Cd3 Mn3 S2 Se4 (P-3m1) was studied in r2SCAN (remark: not the ground state), where its density of states within about 0.4 eV of the Fermi energy equals 0.112 states/eV per atom, its near-EF spin polarization equals 76.36 %, its isotropic shear modulus μ (Hill approximation) equals 36.33 GPa, its Hill Young's modulus EH equals 94.04 GPa, its elastic constant C11 equals 123.7 GPa and its elastic constant C12 equals 51.46 GPa.

Within HSE06, tetragonal germanium oxide is found to have a theoretical VBM–CBM gap of 3.78 eV. In experiments on it, the band gap is 4.68 eV (rutile).

Within HSE06, B2 RhAl (Pm-3m) (+2% uniaxial strain along [110]) is found to have a V/N of 13.2 Å³ per atom.

Within HISS+SOC, Ag1 Cs1 Mg1 S2 (Cmme) (+3% biaxial strain in the (010) plane, other dimensions held) is found to have a lowest Γ-point phonon frequency excluding acoustic modes (imaginary reported as negative) of 14.32 cm-1.

Within OFR2, As4 Au1 Zr2 (P-4m2) (on the lattice of Zr2CuAs4) is found to have a density of states within about 0.2 eV of the Fermi energy of 0.256 states/eV per atom.

Within optB88-vdW, Cd2 Hg2 Se5 Zn1 (R3m) is found to have a V/N of 29.2 Å³ per atom.

Within M06-2X, Be1 S3 Zn2 (Imm2) is found to have a theoretical lowest direct band-gap energy E_dir of 6.691 eV.

Within LDA, CdZnSe2 (R3m) (+2% biaxial strain in the (0001) plane) is found to have a theoretical lowest direct band-gap energy E_dir of 0.455 eV. As measured, unstrained CdZnSe2 (alloy, F-43m) has a band gap of 2.1 eV (experimental value quoted from Adachi's 2009 compilation).